* tetragonal hafnium silicon telluride (space group No. 129): r2SCAN compression modulus 42 GPa
* orthorhombic barium orthosilicate (space group No. 62): r2SCAN0 calculated bandgap energy 7.5 eV
* rhombohedral Ca2Sn3O8 (space group No. 166), temperature: 300: HSE06 lattice thermal conductivity along the most conductive direction at 300 K from the Boltzmann transport equation with HSE06 17.31 W m-1 K-1, HSE06-BTE average κ_lat at 300 K with no isotope scattering 15.12 W m-1 K-1, four-phonon scattering fraction for heat-carrying phonons at 300 K (BTE, HSE06) 2.5 %, phonon mean free path at 50% cumulative lattice thermal conductivity at 300 K (BTE, HSE06) 67.5 nm, κL along a at 300 K (HSE06, BTE) 17.31 W m-1 K-1, lattice thermal conductivity κb at 300 K from HSE06 BTE calculations 17.31 W m-1 K-1
* tetragonal Sr4AgHgSnSb (space group No. 123), (112) surface: r2SCAN surface energy 0.6 J/m²
* hexagonal CaHf3B8 (space group No. 191): the Boltzmann equation for a metal (on r2SCAN's electron-phonon coupling, with PBEsol's spin-orbit correction) electronic mean free path ℓ at T = 300 K from r²SCAN, with any spin–orbit coupling correction included 15.7 nm, resistivity due to electron-phonon scattering at 300 K 18.11 μΩ cm, r2SCAN resistivity of a square wire of width 8 nm at 300 K, including any spin-orbit correction 37.1 μΩ cm, r2SCAN Drude scattering time τ of electrons at 300 K, including any SOC correction 24.7 fs, r2SCAN electrical resistivity anisotropy ratio (max/min, including any SOC correction) 1.19, lowest principal value of ρe-ph at 300 K from r2SCAN with any correction for spin-orbit interaction 16.22 μΩ cm
* tetragonal NiPd4In5 (space group No. 123): r2SCAN elastic shear modulus 35 GPa, Young's modulus 97 GPa
* Pb4Cu2Se3S2 (space group C2/m): r2SCAN ΔHf -0.5 eV per atom
* CsLuSnS4 (space group P-1): HSEsol static relative permittivity 10
* trigonal Cu9Zn7Ga2 (space group No. 162): r2SCAN ΔHf -0.1 eV per atom
* orthorhombic Hf2BeB (space group No. 38): PBEsol magnetic moment per atom 0.0 μB/atom
* monoclinic BaPbV2O7 (space group No. 4): r2SCAN+rVV10 compression modulus 52 GPa
* rhombohedral Hf6TaN7 (space group No. 148): r2SCAN density 13.99 g/cm^3, energy above the convex hull of competing phases 79 meV atom⁻¹, cohesive energy 7.45 eV per atom, Fermi-level density of states 0.29 per eV per atom
* monoclinic Li5Si2B12 (space group No. 5): r2SCAN mean atomic volume 10 Å³ per atom
* HgCdTe2 (space group P-4m2): r2SCAN+rVV10 with independent particles and HSE06's gap, at long wavelengths independent-particle birefringence Δn in the long-wavelength limit 0.015, independent-particle refractive index in the long-wavelength limit 3.10
* triclinic Rb2BaGeTe4 (space group No. 1): r2SCAN+rVV10 density 4.68 g/cm^3, energy above the convex hull of competing phases 11 meV atom⁻¹, cohesive energy 3.35 eV per atom
* trigonal Sn3SbAs2 (space group No. 164): r2SCAN+rVV10 elastic shear modulus 39 GPa, Young's modulus 98 GPa
* LiPN2 (space group I-42d): r2SCAN orientationally averaged coefficient of linear thermal expansion αL at 300 K from fully quasiharmonic r²SCAN calculations 7.3 10⁻⁶/K, fraction of the positive contribution to thermal expansion canceled by modes with negative Grüneisen parameters at 300 K (r2SCAN) 0.00 %
* orthorhombic tin monoxide (space group No. 31): r2SCAN+rVV10 compression modulus 21 GPa; vs experimental value: SnO (P4/nmm): bulk modulus = 35 GPa (powder, energy-dispersive X-ray diffraction under pressure)
* rhombohedral CsMgH3 (space group No. 166), temperature: 300: r2SCAN phonon thermal conductivity κph in the direction where it is highest, from the Boltzmann equation with r2SCAN at 300 K 4.67 W m-1 K-1, Tr(κL)/3 of the isotopically pure material at 300 K (BTE, r2SCAN functional) 4.72 W m-1 K-1, relative weight of four-phonon processes in the scattering of heat-conducting phonons at 300 K (r2SCAN Boltzmann transport) 9.0 %, cutoff MFP giving half of the total lattice thermal conductivity at 300 K by the BTE with the r2SCAN meta-GGA 81.9 nm, BTE-calculated LTC along the a axis at 300 K using r2SCAN 4.67 W m-1 K-1, lattice thermal cond. κ_latt ∥ b (T = 300 K, r2SCAN, Boltzmann eq.) 4.67 W m-1 K-1
* hexagonal magnesium polonide (space group No. 186), (10-10) surface: r2SCAN+rVV10 surface energy 0.3 J/m²
* orthorhombic Tb2MgNi6Al7Si2 (space group No. 65): PBEsol compression modulus 131 GPa
* orthorhombic perovskite sodium magnesium fluoride: r2SCAN ΔHf -3.5 eV per atom; vs experimental value: formation enthalpy = -1702 kJ/mol (powder, 298 K, precipitation calorimetry)
* triclinic K2PrSbS4 (space group No. 2): HSE06 (remark: 4f levels left out) calculated direct band gap 2.55 eV, calculated E_gap with SO coupling 2.00 eV
* ScMg3Al5C6 (space group Cm), (001) surface: r2SCAN surface energy 1.3 J/m²